Computed values

CaCuSi<sub>2</sub> (calcium copper silicide) [Cmcm, orthorhombic] was studied in r²SCAN, where its ρ<sub>calc</sub> equals 3.81 g/cm3, its energy relative to competing phases equals 39 meV atom⁻¹, its cohesive energy equals 4.26 eV per atom and its Fermi-level density of states equals 0.26 per eV per atom. Ta<sub>2</sub>Te<sub>3</sub> (tantalum telluride) [C2/m, monoclinic] was studied in vdW-DF-cx, where its atomic volume equals 25.6 Å³/atom. Experimentally, it has a volume of 25.83 Å³/atom (diffraction). Within r2SCANh, CuAlSnSe<sub>4</sub> (copper aluminum tin selenide) [I-4, tetragonal] is found to have an atomic volume of 25.2 Å³/atom. intermetallic CoIn [P6/mmm, hexagonal] was studied in revTPSS, where its magnetic moment per atom equals 0.00 μ_B/atom. Within HSE06, Sc2TiO5 [Cmcm] is found to have an enthalpy of formation of -3.54 eV per atom. Within r2SCAN+rVV10, TeSeBr [P-1] is found to have a magnetic moment per atom of 0.00 μ_B/atom. Within HSE06, α-BaZn2As2 [Pnma] is found to have a magnetic moment per atom of 0.00 μ_B/atom. Within r²SCAN, the (201) surface of Zr3TiN4 [Cmmm] is found to have a vacuum work function of 2.22 eV. Rb<sub>3</sub>Au<sub>3</sub>As<sub>2</sub> (rubidium gold arsenide) [R-3m, rhombohedral] was studied in TASK, where its calculated difference between the minimum direct gap and the fundamental gap with the TASK functional equals 0.19 eV. Tl<sub>6</sub>WO<sub>12</sub> (thallium tungsten oxide) [R-3, rhombohedral] (start: r²SCAN) was studied in GW (G0W0 from r2SCAN), where its calculated E<sub>g</sub> equals 1.27 eV. Within r²SCAN, the (0001) surface plane of Au<sub>5</sub>Sn<sub>4</sub>Sb (gold tin antimonide) [R-3m, rhombohedral] is found to have a vacuum work function of 4.62 eV. intermetallic ScMg<sub>2</sub>Ni [I4/mmm, tetragonal] was studied in r²SCAN, where its atomic volume equals 18.8 Å³/atom. orthorhombic perovskite KNbO<sub>3</sub> was studied in r2SCAN+rVV10, where its magnetic moment per atom equals 0.00 μ_B/atom. CaCu<sub>2</sub>O<sub>2</sub> (calcium copper oxide) [I4<sub>1</sub>/amd, tetragonal] was studied in PBE0, where its calculated smallest direct gap equals 3.48 eV, its ρ<sub>calc</sub> equals 4.98 g/cm3 and its energy relative to competing phases equals 44 meV atom⁻¹. Within r²SCAN, Sr<sub>2</sub>Si<sub>3</sub> (strontium silicide) [Cmcm, orthorhombic] is found to have a magnetic moment per atom of 0.00 μ_B/atom. Within r²SCAN, jeppeite (K<sub>2</sub>Ti<sub>6</sub>O<sub>13</sub>) is found to have an atomic volume of 12.7 Å³/atom. Experiment gives K2Ti6O13 (C2/m) a volume of 12.73 Å³/atom (diffraction). Within HSE06+D3, ZrGeO<sub>3</sub> [R-3, rhombohedral] is found to have a magnetic moment per atom of 0.00 μ_B/atom. A-site-ordered perovskite YMn3Al4O12 was studied in HSE06, on the structure from r2SCAN+U, of the electrons alone, at long wavelengths, where its n (HSE06) equals 2.076 and its Δn (HSE06) equals 0.000. Within HSE06, BiScO<sub>4</sub> (bismuth scandium oxide) [P2/c, monoclinic] (no spin) is found to have an enthalpy of formation of -1.97 eV per atom. C49 HfSi<sub>2</sub> was studied in anisotropic Eliashberg theory in r2SCAN, where its T<sub>c</sub> (anisotropic Eliashberg, r2SCAN) equals 0.0 K. Within r²SCAN, intermetallic Ba<sub>12</sub>PtAu<sub>6</sub> [R-3, rhombohedral] is found to have a bulk resistivity at room temperature of 181.6 μΩ cm. intermetallic Hf<sub>6</sub>CoAl<sub>2</sub> [P-62m, hexagonal] was studied in r²SCAN, where its enthalpy of formation equals -0.33 eV per atom. TaNb4C4 [I4/m] was studied in r²SCAN, where its ρ<sub>calc</sub> equals 9.02 g/cm3, its energy relative to competing phases equals 40 meV atom⁻¹, its cohesive energy equals 7.77 eV per atom and its Fermi-level density of states equals 0.34 per eV per atom. Ag<sub>2</sub>TeS<sub>3</sub> [Cc, monoclinic] was studied in AMSET without the carriers' screening of phonons (r2SCAN's bands fitted to HSE06's, with spin-orbit coupling), where its ratio of POP to total scattering rate for electrons in the pristine crystal at T = 600 K equals 85 %, its n-type power factor anisotropy at 600 K (AMSET, best-axis peak over worst-axis value at the same doping) equals 2.1, its AMSET-calculated best-axis power factor (PF) at 600 K, maximized over electron concentration equals 12.0 μW/(cm K²), its electron conductivity σ<sub>n</sub> at 600 K (10¹⁹ electrons/cm³, AMSET) equals 15 S/cm and its μ<sub>e</sub> (n = 10¹⁹ cm⁻³, 600 K, AMSET) equals 9 cm2/V·s. Within r2SCAN+rVV10, Rb2WO4 [C2/m] is found to have an enthalpy of formation of -2.39 eV per atom. Within derived from AMSET without the carriers' screening of phonons (r2SCAN's bands fitted to HSE06's, with spin-orbit coupling), and from the phonons' Boltzmann equation (r2SCAN+rVV10), Mg<sub>2</sub>ZnS<sub>3</sub> (magnesium zinc sulfide) [Cc, monoclinic] is found to have a maximum p-type thermoelectric figure of merit at 600 K (κ<sub>L</sub> scaled from 300 K) of 0.097. Within r²SCAN, NbReSi (niobium rhenium silicide) [P-62m, hexagonal] is found to have an elastic shear modulus of 133 GPa and a modulus of elasticity of 341 GPa. Within phonons at Γ and the response to a field (r2SCAN+rVV10), SrSn<sub>2</sub>O<sub>3</sub> (strontium tin oxide) [P2<sub>1</sub>/c, monoclinic] (temperature: 600, bands: hse06, carriers: holes, doping: 19) is found to have a total (electronic + ionic) dielectric constant passed to AMSET of 10.7 and an effective PO phonon energy ħω_PO of 55 meV. PbC4O4 [I4/mcm] was studied in DD-RSH-CAM with spin-orbit coupling, where its calculated minimum direct energy gap less the fundamental gap with the dielectric-dependent range-separated hybrid DD-RSH-CAM equals 0.25 eV. Within HSE06, La<sub>2</sub>SeF<sub>4</sub> [R-3m, rhombohedral] is found to have a 300 K lattice thermal conductivity (LTC) along a from the Peierls–Boltzmann equation using HSE06 of 2.47 W/(m K), a lattice thermal conductivity along the b axis at 300 K from the Boltzmann transport equation with HSE06 of 2.47 W/(m K), a BTE-predicted c-direction phonon thermal conductivity κ<sub>ph</sub> at 300 K in HSE06 of 2.13 W/(m K), a phonon mean free path at which the normalized cumulative κ<sub>L</sub> reaches 0.5 (BTE with HSE06, T = 300 K) of 10.2 nm, a directionally averaged lattice thermal conductivity κ<sub>L</sub> of the isotopically pure crystal at 300 K from the HSE06 phonon BTE of 2.36 W/(m K) and a HSE06-BTE ratio of four-phonon to total scattering for heat-conducting modes at T = 300 K of 11.0 %. intermetallic Ta<sub>5</sub>Re<sub>3</sub> [P4/mmm, tetragonal] was studied in the Boltzmann equation for a metal (on r2SCAN's electron-phonon coupling, with PBEsol's spin-orbit correction), where its r2SCAN electron mean free path at 300 K, including any spin-orbit correction equals 30.6 nm, its resistivity due to phonon scattering at 300 K, calculated with the r2SCAN functional and any correction for spin-orbit interaction equals 5.23 μΩ cm, its r2SCAN resistivity of a square wire of width 8 nm at 300 K, including any spin-orbit correction equals 21.5 μΩ cm, its Drude relaxation time at 300 K equals 36.9 fs, its ratio of worst-direction to best-direction resistivity in r2SCAN, after any SOC correction equals 1.84 and its phonon-limited resistivity at 300 K along the most conductive direction (r2SCAN, with any spin-orbit correction) equals 4.43 μΩ cm. Zn5Se4S [R3m] was studied in r²SCAN, where its κ<sub>lat</sub> along the a axis at 300 K from the phonon Boltzmann equation in r2SCAN equals 15.57 W/(m K), its lattice thermal cond. κ<sub>latt</sub> ∥ b (T = 300 K, r2SCAN, Boltzmann eq.) equals 15.57 W/(m K), its lattice contribution to the c-axis thermal conductivity at 300 K from Boltzmann transport theory at the r2SCAN level equals 13.28 W/(m K), its phonon mean free path at 50% cumulative lattice thermal conductivity at 300 K (BTE, r2SCAN) equals 210.4 nm, its Tr(κ<sub>L</sub>)/3 of the isotopically pure material at 300 K (BTE, r2SCAN functional) equals 15.41 W/(m K) and its Γ<sub>4ph</sub>/Γ<sub>total</sub> of heat-carrying phonons at 300 K (r2SCAN, BTE) equals 14.3 %.